Relaxed structures from a DFT study of vanadium (V, which isn't a vacancy) on Nb's site in LiNbO3 (R3c)

They can include metastable forms and reference structures, such as a clean host or a free molecule. Learned potentials proposed many of the starting structures, and made any amorphous part.

A periodic cell (Li16Nb15O48V, charge +1, net moment 1 μB), relaxed in HSE06 with forces of up to 0.23 eV/Å left:
80
Lattice="-5.1376 -8.8986 0 -10.2753 0 0 -5.1376 -2.9662 -9.2559" pbc="T T T"
Li -10.303 -2.997 -9.251
Li -20.46 -11.83 -9.237
Li -7.721 -7.417 -9.233
Nb -12.953 -10.225 -8.68
Nb -18.017 -10.39 -8.514
Nb -15.418 -5.869 -8.509
Nb -10.268 -5.939 -8.541
O -14.46 -10.595 -7.675
O -9.33 -10.645 -7.659
O -17.352 -8.853 -7.66
O -12.216 -8.874 -7.664
O -9.278 -7.251 -7.664
O -14.406 -7.202 -7.658
O -11.91 -6.157 -7.669
O -6.783 -6.146 -7.657
O -9.654 -4.414 -7.664
O -11.828 -2.797 -7.661
O -14.863 -4.348 -7.624
O -6.749 -2.815 -7.57
Li -10.251 -8.972 -6.96
Li -12.858 -4.436 -6.978
Li -15.43 -8.882 -6.927
Li -7.739 -4.482 -6.9
Nb -12.852 -7.413 -6.231
Nb -7.699 -7.428 -6.244
Nb -10.286 -2.968 -6.235
V -5.114 -3.018 -6.11
O -10.874 -10.502 -5.434
O -16.041 -10.348 -5.361
O -13.859 -8.726 -5.368
O -8.729 -8.729 -5.363
O -11.213 -7.681 -5.354
O -8.304 -5.876 -5.361
O -6.036 -4.217 -5.352
O -8.628 -3.206 -5.373
O -16.354 -7.642 -5.349
O -13.461 -5.895 -5.341
O -11.305 -4.264 -5.349
O -13.869 -3.176 -5.349
Li -10.259 -5.931 -4.696
Li -7.711 -10.349 -4.635
Li -15.394 -5.951 -4.615
Li -7.714 -1.511 -4.638
Nb -15.406 -8.903 -3.918
Nb -10.248 -8.868 -3.915
Nb -12.849 -4.452 -3.916
Nb -7.735 -4.452 -3.906
O -11.9 -9.144 -3.08
O -6.773 -9.134 -3.051
O -4.129 -1.309 -3.052
O -14.791 -7.38 -3.039
O -9.63 -7.38 -3.033
O -11.845 -5.772 -3.019
O -6.701 -5.755 -3.048
O -9.35 -4.655 -3.038
O -4.199 -4.678 -3.039
O -12.221 -2.939 -3.042
O -7.079 -2.931 -3.049
O -9.267 -1.315 -3.046
Li -7.664 -7.426 -2.399
Li -12.87 -7.458 -2.316
Li -5.143 -2.967 -2.346
Li -10.267 -2.932 -2.314
Nb -10.375 -5.9 -1.618
Nb -5.135 -5.937 -1.595
Nb -7.694 -1.479 -1.619
Nb -2.581 -1.478 -1.597
O -13.439 -8.839 -0.746
O -8.339 -8.846 -0.721
O -6.142 -7.263 -0.711
O -11.249 -7.239 -0.721
O -13.786 -6.156 -0.712
O -8.635 -6.092 -0.731
O -10.927 -4.405 -0.714
O -5.778 -4.419 -0.729
O -8.732 -2.752 -0.715
O -3.575 -2.791 -0.726
O -11.223 -1.681 -0.706
O -6.075 -1.714 -0.728
Li -7.707 -4.346 -0.027

A periodic cell (Li16Nb15O48V, charge -1, net moment 1 μB), relaxed in HSE06 with forces of up to 0.23 eV/Å left:
80
Lattice="-5.1376 -8.8986 0 -10.2753 0 0 -5.1376 -2.9662 -9.2559" pbc="T T T"
Li -5.137 -2.963 -9.159
Nb -18.007 -10.374 -8.538
Nb -12.817 -10.396 -8.519
Nb -15.412 -5.913 -8.539
Nb -10.268 -5.927 -8.528
O -14.479 -10.602 -7.662
O -17.349 -8.852 -7.664
O -12.215 -8.849 -7.657
O -9.298 -7.25 -7.653
O -14.416 -7.247 -7.665
O -6.789 -6.163 -7.689
O -11.917 -6.137 -7.668
O -11.846 -2.785 -7.673
O -9.328 -10.604 -7.633
O -14.834 -4.43 -7.618
O -9.635 -4.417 -7.646
O -6.675 -2.753 -7.632
Li -15.418 -8.898 -6.98
Li -12.892 -4.43 -6.958
Li -10.287 -8.964 -6.92
Li -7.609 -4.425 -6.923
Nb -12.854 -7.409 -6.234
Nb -7.705 -7.411 -6.233
Nb -10.288 -2.952 -6.232
V -5.078 -2.945 -6.223
O -16.067 -10.329 -5.358
O -13.497 -5.88 -5.363
O -8.332 -5.886 -5.367
O -11.323 -4.257 -5.364
O -13.884 -3.176 -5.376
O -10.881 -10.323 -5.321
O -13.851 -8.723 -5.35
O -8.694 -8.712 -5.34
O -16.346 -7.612 -5.344
O -11.232 -7.611 -5.346
O -6.2 -4.191 -5.326
O -8.688 -3.151 -5.317
Li -5.157 -5.858 -4.697
Li -7.661 -1.502 -4.677
Li -7.732 -10.374 -4.648
Li -10.244 -5.934 -4.621
Nb -10.316 -8.964 -3.962
Nb -7.636 -4.43 -3.957
Nb -15.409 -8.89 -3.908
Nb -12.849 -4.463 -3.921
O -9.677 -7.396 -3.054
O -9.33 -4.693 -3.07
O -12.23 -2.923 -3.06
O -11.939 -9.12 -3.025
O -6.777 -9.106 -3.034
O -14.768 -7.385 -3.021
O -11.875 -5.754 -3.041
O -6.691 -5.766 -3.036
O -4.215 -4.663 -3.043
O -7.089 -2.922 -2.992
O -9.298 -1.311 -3.023
O -4.135 -1.31 -3.021
Li -7.738 -7.414 -2.353
Li -12.826 -7.418 -2.303
Li -10.263 -3.013 -2.344
Li -5.139 -2.968 -2.344
Nb -10.239 -5.941 -1.633
Nb -5.152 -5.932 -1.603
Nb -7.71 -1.471 -1.595
Nb -2.573 -1.478 -1.6
O -10.891 -4.415 -0.757
O -13.492 -8.852 -0.708
O -8.335 -8.866 -0.707
O -11.284 -7.226 -0.736
O -6.139 -7.242 -0.711
O -8.63 -6.155 -0.724
O -13.792 -6.137 -0.712
O -5.777 -4.409 -0.725
O -8.714 -2.779 -0.704
O -3.576 -2.793 -0.723
O -11.22 -1.696 -0.715
O -6.082 -1.683 -0.705
Li -10.289 -8.862 -0.019
Li -12.806 -4.452 -0.028
Li -7.718 -4.451 -0.019

A periodic cell (Li16Nb15O48V, charge -2, net moment 2 μB), relaxed in HSE06 with forces of up to 0.15 eV/Å left:
80
Lattice="-5.1376 -8.8986 0 -10.2753 0 0 -5.1376 -2.9662 -9.2559" pbc="T T T"
Li -5.133 -2.96 -9.19
Nb -17.975 -10.372 -8.554
Nb -12.84 -10.384 -8.545
Nb -15.405 -5.925 -8.543
Nb -10.272 -5.93 -8.521
O -14.487 -10.596 -7.669
O -9.295 -10.584 -7.659
O -17.328 -8.846 -7.669
O -12.216 -8.848 -7.674
O -14.416 -7.254 -7.664
O -6.786 -6.158 -7.68
O -11.914 -6.129 -7.656
O -11.819 -2.79 -7.681
O -6.709 -2.761 -7.651
O -9.298 -7.258 -7.649
O -14.813 -4.429 -7.646
O -9.616 -4.424 -7.647
Li -15.411 -8.907 -6.978
Li -10.284 -8.981 -6.926
Li -12.904 -4.382 -6.913
Li -7.618 -4.432 -6.935
V -5.127 -2.944 -6.313
Nb -12.848 -7.413 -6.226
Nb -7.704 -7.419 -6.229
Nb -10.275 -2.964 -6.226
O -16.061 -10.338 -5.352
O -13.847 -8.741 -5.35
O -11.223 -7.613 -5.351
O -8.353 -5.91 -5.358
O -11.266 -4.28 -5.363
O -10.88 -10.295 -5.315
O -8.676 -8.731 -5.342
O -16.343 -7.617 -5.339
O -13.504 -5.924 -5.34
O -6.207 -4.279 -5.283
O -13.751 -3.238 -5.318
O -8.662 -3.147 -5.325
Li -5.141 -5.88 -4.672
Li -12.879 -1.521 -4.694
Li -7.652 -1.504 -4.687
Li -10.269 -5.931 -4.592
Nb -10.315 -8.992 -3.968
Nb -12.904 -4.368 -3.966
Nb -7.591 -4.445 -3.979
Nb -15.411 -8.897 -3.91
O -9.669 -7.404 -3.07
O -11.857 -5.729 -3.07
O -9.333 -4.695 -3.069
O -11.941 -9.12 -3.016
O -6.772 -9.099 -3.028
O -14.765 -7.392 -3.022
O -6.701 -5.789 -3
O -4.22 -4.668 -3.011
O -12.2 -2.906 -3.015
O -7.084 -2.926 -2.991
O -9.301 -1.317 -3.018
O -4.137 -1.324 -3.006
Li -7.763 -7.414 -2.353
Li -10.248 -3.032 -2.364
Li -12.795 -7.374 -2.345
Li -5.142 -2.974 -2.328
Nb -10.266 -5.915 -1.7
Nb -5.148 -5.932 -1.597
Nb -7.704 -1.474 -1.6
Nb -2.566 -1.486 -1.599
O -11.297 -7.223 -0.765
O -10.892 -4.4 -0.753
O -13.489 -8.863 -0.708
O -8.346 -8.864 -0.719
O -6.127 -7.253 -0.705
O -8.649 -6.166 -0.742
O -13.785 -6.131 -0.711
O -5.779 -4.412 -0.711
O -8.71 -2.788 -0.707
O -3.571 -2.796 -0.711
O -11.219 -1.679 -0.697
O -6.077 -1.69 -0.702
Li -10.292 -8.843 -0.037
Li -12.795 -4.457 -0.037
Li -7.728 -4.472 -0.032

A periodic cell (Li16Nb15O48V, charge -3, net moment 3 μB), relaxed in HSE06:
80
Lattice="-5.1376 -8.8986 0 -10.2753 0 0 -5.1376 -2.9662 -9.2559" pbc="T T T"
Li -5.117 -2.979 -9.162
Nb -17.948 -10.386 -8.55
Nb -12.842 -10.389 -8.541
Nb -15.373 -5.967 -8.545
Nb -10.254 -5.945 -8.505
O -14.494 -10.599 -7.655
O -9.272 -10.573 -7.688
O -6.763 -6.175 -7.66
O -14.755 -4.493 -7.669
O -11.81 -2.811 -7.652
O -6.746 -2.786 -7.681
O -17.303 -8.853 -7.649
O -12.189 -8.865 -7.65
O -14.385 -7.296 -7.648
O -9.28 -7.27 -7.631
O -11.894 -6.14 -7.638
O -9.595 -4.436 -7.634
Li -15.394 -8.924 -6.968
Li -10.273 -9.019 -6.895
Li -12.899 -4.387 -6.886
Li -7.585 -4.442 -6.917
V -5.113 -2.979 -6.38
Nb -12.826 -7.426 -6.205
Nb -7.679 -7.431 -6.218
Nb -10.252 -2.981 -6.207
O -16.041 -10.354 -5.326
O -10.892 -10.239 -5.268
O -13.821 -8.756 -5.323
O -8.652 -8.745 -5.329
O -16.32 -7.633 -5.32
O -11.201 -7.595 -5.329
O -13.489 -5.936 -5.326
O -8.341 -5.927 -5.343
O -11.212 -4.311 -5.336
O -13.649 -3.244 -5.266
O -8.633 -3.151 -5.32
O -6.205 -4.329 -5.249
Li -12.861 -1.528 -4.675
Li -7.627 -1.517 -4.669
Li -10.252 -5.951 -4.552
Li -15.392 -5.884 -4.65
Nb -10.308 -9.026 -3.97
Nb -7.557 -4.467 -3.973
Nb -12.886 -4.35 -3.964
Nb -15.391 -8.912 -3.888
O -9.633 -7.392 -3.054
O -11.92 -9.117 -2.972
O -6.75 -9.108 -3.01
O -14.739 -7.408 -3.003
O -11.82 -5.76 -3.048
O -6.683 -5.811 -2.971
O -9.317 -4.69 -3.05
O -4.2 -4.679 -3
O -12.156 -2.927 -2.965
O -7.051 -2.931 -2.985
O -9.284 -1.333 -3
O -4.11 -1.343 -2.996
Li -12.765 -7.377 -2.325
Li -7.767 -7.417 -2.32
Li -10.224 -3.061 -2.328
Li -5.118 -2.986 -2.323
Nb -10.255 -5.943 -1.731
Nb -5.125 -5.945 -1.583
Nb -7.676 -1.494 -1.594
Nb -2.546 -1.5 -1.581
O -13.468 -8.89 -0.692
O -8.344 -8.877 -0.719
O -6.097 -7.263 -0.692
O -11.274 -7.243 -0.746
O -8.625 -6.183 -0.736
O -13.755 -6.136 -0.709
O -10.869 -4.42 -0.741
O -5.756 -4.426 -0.69
O -8.684 -2.818 -0.711
O -3.549 -2.811 -0.689
O -11.203 -1.679 -0.679
O -6.054 -1.709 -0.682
Li -10.276 -8.848 -0.016
Li -12.755 -4.47 -0.021
Li -7.716 -4.511 -0.023

A periodic cell (Li16Nb15O48V, charge -4, net moment 4 μB), relaxed in HSE06 with forces of up to 0.11 eV/Å left:
80
Lattice="-5.1376 -8.8986 0 -10.2753 0 0 -5.1376 -2.9662 -9.2559" pbc="T T T"
Li -5.139 -2.944 -9.179
Nb -17.969 -10.363 -8.558
Nb -12.847 -10.418 -8.608
Nb -10.256 -5.978 -8.584
Nb -15.397 -5.949 -8.558
O -14.523 -10.578 -7.654
O -9.299 -10.551 -7.705
O -17.316 -8.839 -7.656
O -14.429 -7.276 -7.654
O -6.788 -6.156 -7.674
O -14.767 -4.479 -7.685
O -11.854 -2.796 -7.658
O -6.763 -2.789 -7.689
O -12.251 -8.864 -7.621
O -9.291 -7.271 -7.644
O -11.923 -6.122 -7.64
O -9.657 -4.429 -7.609
Li -15.398 -8.922 -6.982
Li -10.322 -9.015 -6.925
Li -12.902 -4.392 -6.92
Li -7.626 -4.441 -6.942
V -5.14 -2.964 -6.393
Nb -12.798 -7.4 -6.28
Nb -10.225 -2.978 -6.277
Nb -7.712 -7.416 -6.228
O -8.37 -5.91 -5.358
O -16.059 -10.335 -5.335
O -10.924 -10.219 -5.282
O -13.851 -8.685 -5.293
O -8.67 -8.738 -5.336
O -16.356 -7.604 -5.33
O -11.205 -7.574 -5.342
O -13.506 -5.9 -5.336
O -6.22 -4.335 -5.258
O -11.239 -4.243 -5.301
O -13.695 -3.209 -5.274
O -8.632 -3.133 -5.333
Li -12.792 -10.376 -4.703
Li -15.404 -5.895 -4.681
Li -12.856 -1.524 -4.697
Li -10.274 -5.912 -4.562
Nb -10.335 -9.006 -3.98
Nb -15.39 -8.942 -3.964
Nb -12.904 -4.374 -4.043
Nb -7.576 -4.446 -3.979
O -9.649 -7.376 -3.065
O -11.84 -5.761 -3.05
O -9.342 -4.674 -3.067
O -11.949 -9.095 -2.983
O -6.781 -9.097 -3.016
O -14.805 -7.411 -2.973
O -6.728 -5.796 -2.975
O -4.232 -4.662 -2.995
O -7.059 -2.916 -2.994
O -9.298 -1.337 -3.015
O -4.152 -1.323 -3.004
O -12.22 -2.93 -2.947
Li -12.802 -7.368 -2.353
Li -10.269 -3.061 -2.361
Li -7.779 -7.418 -2.338
Li -5.118 -2.982 -2.331
Nb -10.285 -5.932 -1.74
Nb -5.101 -5.938 -1.656
Nb -2.516 -1.478 -1.656
Nb -7.707 -1.479 -1.602
O -11.29 -7.24 -0.751
O -10.9 -4.402 -0.756
O -13.499 -8.878 -0.703
O -8.368 -8.847 -0.727
O -6.132 -7.195 -0.651
O -13.758 -6.122 -0.723
O -8.663 -6.149 -0.745
O -5.775 -4.399 -0.69
O -8.699 -2.815 -0.723
O -3.581 -2.74 -0.662
O -11.205 -1.66 -0.694
O -6.089 -1.676 -0.692
Li -12.779 -4.432 -0.053
Li -10.279 -8.853 -0.04
Li -7.71 -4.514 -0.047

A periodic cell (Li16Nb15O48V, charge +1, net moment 1 μB), relaxed in HSE06 with forces of up to 0.15 eV/Å left:
80
Lattice="-5.1376 -8.8986 0 -10.2753 0 0 -5.1376 -2.9662 -9.2559" pbc="T T T"
Li -12.841 -7.407 -9.241
Nb -17.795 -10.374 -8.684
Nb -12.795 -10.406 -8.514
Nb -15.406 -5.894 -8.512
Nb -10.286 -5.929 -8.539
O -14.456 -10.626 -7.668
O -17.363 -8.896 -7.662
O -12.211 -8.854 -7.656
O -14.41 -7.238 -7.654
O -9.276 -7.233 -7.66
O -6.785 -6.172 -7.658
O -11.915 -6.147 -7.66
O -9.644 -4.412 -7.661
O -11.852 -2.792 -7.662
O -9.339 -10.541 -7.565
O -14.838 -4.392 -7.643
O -6.612 -2.751 -7.629
Li -12.913 -4.422 -6.964
Li -7.676 -4.442 -6.968
Li -15.387 -8.902 -6.931
Li -10.289 -8.867 -6.939
Nb -12.866 -7.418 -6.239
Nb -7.714 -7.406 -6.232
Nb -10.269 -2.964 -6.231
V -5.188 -2.981 -6.117
O -10.9 -10.481 -5.359
O -16.041 -10.344 -5.362
O -13.86 -8.725 -5.354
O -8.744 -8.735 -5.374
O -13.476 -5.882 -5.356
O -11.319 -4.256 -5.359
O -6.093 -4.213 -5.362
O -13.925 -3.154 -5.415
O -11.225 -7.671 -5.346
O -16.365 -7.637 -5.348
O -8.324 -5.882 -5.343
O -8.644 -3.196 -5.333
Li -7.724 -10.372 -4.66
Li -10.295 -5.938 -4.697
Li -15.395 -5.941 -4.642
Li -7.728 -1.487 -4.629
Nb -15.42 -8.898 -3.912
Nb -10.261 -8.873 -3.906
Nb -12.839 -4.483 -3.915
Nb -7.709 -4.444 -3.909
O -11.911 -9.136 -3.054
O -4.212 -4.676 -3.05
O -12.24 -2.925 -3.077
O -6.779 -9.121 -3.042
O -14.787 -7.376 -3.042
O -9.633 -7.38 -3.033
O -11.853 -5.766 -3.033
O -6.711 -5.752 -3.042
O -9.361 -4.66 -3.025
O -7.087 -2.94 -3.023
O -9.278 -1.307 -3.03
O -4.143 -1.309 -3.043
Li -12.852 -7.429 -2.426
Li -7.676 -7.44 -2.312
Li -5.136 -2.967 -2.343
Li -10.3 -2.925 -2.325
Nb -10.212 -5.865 -1.618
Nb -5.132 -5.928 -1.596
Nb -7.716 -1.477 -1.593
Nb -2.583 -1.496 -1.616
O -13.511 -8.858 -0.693
O -8.302 -8.863 -0.715
O -11.248 -7.287 -0.744
O -6.128 -7.246 -0.714
O -13.777 -6.157 -0.708
O -8.637 -6.135 -0.712
O -10.926 -4.443 -0.713
O -5.772 -4.416 -0.723
O -8.72 -2.787 -0.714
O -3.592 -2.791 -0.734
O -11.222 -1.743 -0.734
O -6.089 -1.688 -0.714
Li -2.588 -4.413 -0.005
Li -10.316 -0.082 -0.014
Li -5.045 -0.046 -0.026

A periodic cell (Li16Nb15O48V, charge -4, net moment 2 μB), relaxed in HSE06:
80
Lattice="-5.1376 -8.8986 0 -10.2753 0 0 -5.1376 -2.9662 -9.2559" pbc="T T T"
Li -5.14 -2.944 -9.178
Nb -17.971 -10.365 -8.559
Nb -12.847 -10.417 -8.607
Nb -10.255 -5.979 -8.586
Nb -15.397 -5.948 -8.558
O -14.522 -10.579 -7.655
O -9.299 -10.554 -7.7
O -17.318 -8.841 -7.653
O -14.429 -7.276 -7.654
O -6.789 -6.156 -7.673
O -14.772 -4.477 -7.68
O -11.852 -2.797 -7.659
O -6.764 -2.79 -7.691
O -12.251 -8.864 -7.622
O -9.291 -7.272 -7.644
O -11.923 -6.123 -7.639
O -9.657 -4.43 -7.609
Li -15.398 -8.921 -6.983
Li -10.321 -9.014 -6.925
Li -12.902 -4.392 -6.919
Li -7.629 -4.443 -6.944
V -5.142 -2.965 -6.391
Nb -12.798 -7.399 -6.28
Nb -10.228 -2.98 -6.279
Nb -7.71 -7.417 -6.229
O -8.371 -5.911 -5.355
O -16.058 -10.335 -5.336
O -10.92 -10.224 -5.282
O -13.851 -8.685 -5.293
O -8.669 -8.736 -5.333
O -16.354 -7.604 -5.33
O -11.204 -7.578 -5.342
O -13.505 -5.902 -5.334
O -6.22 -4.327 -5.258
O -11.239 -4.245 -5.302
O -13.694 -3.211 -5.276
O -8.634 -3.134 -5.332
Li -12.791 -10.377 -4.702
Li -15.404 -5.893 -4.684
Li -12.855 -1.523 -4.7
Li -10.273 -5.912 -4.564
Nb -10.333 -9.008 -3.983
Nb -15.389 -8.942 -3.966
Nb -12.905 -4.371 -4.042
Nb -7.577 -4.445 -3.982
O -9.652 -7.378 -3.062
O -11.841 -5.759 -3.052
O -9.341 -4.672 -3.066
O -11.949 -9.097 -2.985
O -6.78 -9.096 -3.015
O -14.806 -7.41 -2.973
O -6.726 -5.794 -2.978
O -4.23 -4.661 -2.994
O -7.062 -2.918 -2.99
O -9.297 -1.337 -3.015
O -4.152 -1.322 -3.002
O -12.22 -2.929 -2.948
Li -12.801 -7.369 -2.353
Li -10.268 -3.059 -2.36
Li -7.776 -7.417 -2.341
Li -5.119 -2.982 -2.333
Nb -10.284 -5.932 -1.74
Nb -5.102 -5.94 -1.658
Nb -2.518 -1.475 -1.656
Nb -7.706 -1.478 -1.604
O -10.901 -4.402 -0.755
O -13.499 -8.876 -0.703
O -8.369 -8.846 -0.726
O -11.29 -7.238 -0.749
O -6.133 -7.195 -0.652
O -13.759 -6.123 -0.721
O -8.662 -6.148 -0.746
O -5.774 -4.399 -0.691
O -8.699 -2.811 -0.718
O -3.579 -2.739 -0.662
O -11.205 -1.662 -0.695
O -6.089 -1.676 -0.693
Li -12.78 -4.432 -0.052
Li -10.279 -8.854 -0.042
Li -7.71 -4.51 -0.049

A periodic cell (Li16Nb15O48V, charge +4), relaxed in DD-RSH-CAM with forces of up to 0.20 eV/Å left:
80
Lattice="-5.1376 -8.8986 0 -10.2753 0 0 -5.1376 -2.9662 -9.2559" pbc="T T T"
Li -7.788 -7.406 -9.208
Li -12.796 -7.319 -9.228
Nb -17.754 -10.325 -8.651
Nb -12.93 -10.313 -8.573
Nb -15.443 -6.015 -8.586
Nb -10.278 -5.945 -8.558
O -14.476 -10.638 -7.645
O -9.333 -10.444 -7.574
O -12.229 -8.957 -7.572
O -17.322 -8.843 -7.64
O -14.385 -7.183 -7.628
O -9.221 -7.175 -7.639
O -11.889 -6.252 -7.648
O -6.734 -6.131 -7.635
O -14.816 -4.366 -7.594
O -9.783 -4.404 -7.632
O -6.852 -2.968 -7.56
O -11.951 -2.761 -7.58
Li -12.779 -4.543 -7.096
Li -10.293 -8.718 -7.027
Li -7.995 -4.605 -6.953
Li -15.384 -8.887 -6.875
V -5.562 -3.374 -6.598
O -4.059 -2.101 -6.293
Nb -12.843 -7.414 -6.189
Nb -7.665 -7.415 -6.21
Nb -10.338 -2.95 -6.187
O -10.387 -10.694 -5.644
O -6.113 -4.317 -5.396
O -16.033 -10.318 -5.323
O -13.862 -8.692 -5.323
O -8.712 -8.642 -5.293
O -11.199 -7.718 -5.332
O -16.344 -7.622 -5.308
O -13.41 -5.855 -5.306
O -8.307 -5.866 -5.349
O -11.417 -4.226 -5.305
O -8.738 -3.248 -5.302
Li -10.251 -5.933 -4.994
Li -15.349 -5.958 -4.565
Li -7.599 -10.203 -4.497
Li -7.938 -1.511 -4.488
Nb -15.406 -8.868 -3.896
Nb -7.764 -4.493 -3.867
Nb -10.172 -8.803 -3.839
Nb -12.738 -4.621 -3.767
O -11.831 -9.207 -3.122
O -4.174 -4.702 -3.054
O -12.262 -2.981 -3.057
O -7.115 -2.95 -3.08
O -4.075 -1.298 -3.067
O -6.735 -9.148 -3.006
O -14.798 -7.373 -2.98
O -6.714 -5.733 -3
O -9.248 -1.261 -3.009
O -9.579 -7.376 -2.904
O -11.83 -5.89 -2.863
O -9.376 -4.681 -2.95
Li -12.886 -7.576 -2.4
Li -5.125 -2.982 -2.42
Li -10.294 -2.854 -2.394
Li -7.594 -7.477 -2.331
Nb -10.198 -5.889 -1.574
Nb -5.137 -5.941 -1.553
Nb -7.663 -1.505 -1.599
Nb -2.582 -1.509 -1.578
O -13.376 -8.835 -0.764
O -8.293 -8.879 -0.695
O -6.142 -7.249 -0.679
O -5.752 -4.43 -0.695
O -3.573 -2.789 -0.69
O -8.695 -2.739 -0.671
O -11.199 -1.751 -0.743
O -6.053 -1.735 -0.722
O -11.158 -7.256 -0.628
O -13.811 -6.195 -0.615
O -8.612 -6.12 -0.616
O -10.895 -4.441 -0.645
Li -15.351 -8.933 -0.533
Li -5.036 -0.112 -0.008

A periodic cell (Li16Nb15O48V, charge +3, net moment 1 μB), relaxed in DD-RSH-CAM with forces of up to 0.23 eV/Å left:
80
Lattice="-5.1376 -8.8986 0 -10.2753 0 0 -5.1376 -2.9662 -9.2559" pbc="T T T"
Li -7.732 -7.381 -9.208
Li -12.816 -7.315 -9.229
Li -10.152 -3.099 -9.248
Nb -17.641 -10.345 -8.749
Nb -12.907 -10.288 -8.574
Nb -10.273 -5.952 -8.543
Nb -15.433 -5.872 -8.494
O -17.35 -8.895 -7.658
O -11.906 -6.197 -7.663
O -6.792 -6.192 -7.652
O -11.791 -2.789 -7.689
O -14.447 -10.614 -7.648
O -12.238 -8.883 -7.605
O -14.399 -7.171 -7.618
O -9.266 -7.229 -7.645
O -14.923 -4.358 -7.613
O -9.696 -4.43 -7.644
O -6.771 -2.834 -7.605
O -9.15 -10.766 -7.335
Li -12.826 -4.49 -7.122
Li -7.867 -4.569 -6.991
Li -15.393 -8.866 -6.874
Li -10.357 -8.687 -6.841
V -5.626 -2.983 -6.334
O -13.983 -2.496 -6.269
Nb -12.883 -7.372 -6.213
Nb -7.701 -7.426 -6.226
Nb -10.312 -2.97 -6.201
O -11.006 -10.525 -5.441
O -8.787 -8.707 -5.373
O -6.142 -4.214 -5.35
O -16.014 -10.335 -5.339
O -13.88 -8.659 -5.331
O -16.383 -7.659 -5.321
O -11.248 -7.664 -5.328
O -8.301 -5.898 -5.339
O -13.449 -5.801 -5.332
O -11.401 -4.219 -5.319
O -8.702 -3.244 -5.323
Li -10.221 -5.972 -4.814
Li -7.614 -10.21 -4.552
Li -15.373 -5.945 -4.593
Li -7.793 -1.482 -4.581
Nb -15.404 -8.89 -3.898
Nb -10.242 -8.849 -3.877
Nb -7.711 -4.463 -3.893
Nb -12.747 -4.61 -3.791
O -12.275 -2.966 -3.086
O -4.119 -1.315 -3.079
O -11.88 -9.159 -3.044
O -6.759 -9.152 -3.037
O -14.802 -7.371 -3.009
O -9.608 -7.396 -3.005
O -6.699 -5.728 -3.016
O -9.374 -4.681 -3.014
O -4.166 -4.702 -3.044
O -7.123 -2.955 -3.021
O -9.25 -1.27 -3.015
O -11.828 -5.878 -2.905
Li -12.893 -7.544 -2.446
Li -7.64 -7.481 -2.372
Li -5.131 -2.996 -2.355
Li -10.293 -2.854 -2.335
Nb -5.119 -5.959 -1.552
Nb -10.163 -5.82 -1.623
Nb -7.688 -1.492 -1.582
Nb -2.597 -1.503 -1.606
O -11.233 -1.774 -0.751
O -8.285 -8.87 -0.717
O -13.42 -8.844 -0.687
O -11.104 -7.289 -0.698
O -6.102 -7.255 -0.66
O -8.58 -6.116 -0.679
O -10.89 -4.47 -0.681
O -5.736 -4.438 -0.709
O -3.593 -2.782 -0.712
O -8.731 -2.736 -0.677
O -6.078 -1.737 -0.71
O -13.779 -6.217 -0.629
Li -10.28 -0.093 -0.245

A periodic cell (Li16Nb15O48V, charge +1, net moment 1 μB), relaxed in DD-RSH-CAM with forces of up to 0.13 eV/Å left:
80
Lattice="-5.1376 -8.8986 0 -10.2753 0 0 -5.1376 -2.9662 -9.2559" pbc="T T T"
Li -7.719 -7.409 -9.237
Nb -12.963 -10.214 -8.692
Nb -18.021 -10.395 -8.511
Nb -15.419 -5.868 -8.512
Nb -10.27 -5.939 -8.542
O -9.326 -10.675 -7.657
O -14.441 -10.614 -7.674
O -17.382 -8.862 -7.654
O -12.24 -8.881 -7.66
O -14.401 -7.182 -7.659
O -9.27 -7.227 -7.661
O -11.899 -6.179 -7.67
O -6.77 -6.168 -7.66
O -9.679 -4.42 -7.661
O -11.821 -2.774 -7.655
O -14.878 -4.354 -7.624
O -6.757 -2.819 -7.562
Li -10.26 -8.981 -6.961
Li -12.867 -4.434 -6.973
Li -15.429 -8.878 -6.934
Li -7.738 -4.495 -6.909
Nb -12.85 -7.413 -6.232
Nb -7.697 -7.427 -6.246
Nb -10.281 -2.971 -6.232
V -5.097 -3.015 -6.107
O -10.841 -10.503 -5.437
O -16.014 -10.353 -5.359
O -13.865 -8.701 -5.363
O -8.736 -8.703 -5.357
O -11.227 -7.697 -5.354
O -8.273 -5.873 -5.366
O -6.028 -4.184 -5.356
O -13.869 -3.192 -5.353
O -8.637 -3.22 -5.369
O -16.369 -7.659 -5.348
O -13.438 -5.893 -5.34
O -11.31 -4.244 -5.344
Li -10.255 -5.938 -4.702
Li -7.711 -10.343 -4.634
Li -15.392 -5.946 -4.627
Li -7.71 -1.506 -4.642
Nb -15.408 -8.904 -3.917
Nb -10.245 -8.872 -3.914
Nb -7.735 -4.45 -3.906
Nb -12.848 -4.448 -3.912
O -11.886 -9.16 -3.078
O -6.76 -9.147 -3.05
O -14.812 -7.387 -3.031
O -9.651 -7.384 -3.034
O -11.837 -5.758 -3.018
O -6.694 -5.735 -3.049
O -9.332 -4.674 -3.037
O -4.181 -4.696 -3.034
O -12.244 -2.941 -3.042
O -7.1 -2.934 -3.044
O -9.261 -1.291 -3.041
O -4.12 -1.291 -3.049
Li -7.668 -7.429 -2.413
Li -12.874 -7.465 -2.322
Li -5.14 -2.965 -2.349
Li -10.266 -2.93 -2.314
Nb -10.387 -5.9 -1.625
Nb -5.143 -5.939 -1.592
Nb -7.693 -1.482 -1.618
Nb -2.579 -1.471 -1.592
O -13.417 -8.844 -0.742
O -8.323 -8.847 -0.723
O -11.264 -7.214 -0.717
O -6.151 -7.246 -0.7
O -13.807 -6.174 -0.705
O -8.656 -6.102 -0.727
O -10.91 -4.407 -0.722
O -5.757 -4.425 -0.726
O -3.584 -2.768 -0.726
O -8.739 -2.733 -0.712
O -11.237 -1.694 -0.703
O -6.089 -1.727 -0.727
Li -15.303 -8.88 -0.002
Li -7.711 -4.335 -0.023
Li -5.167 -0.027 -0.003
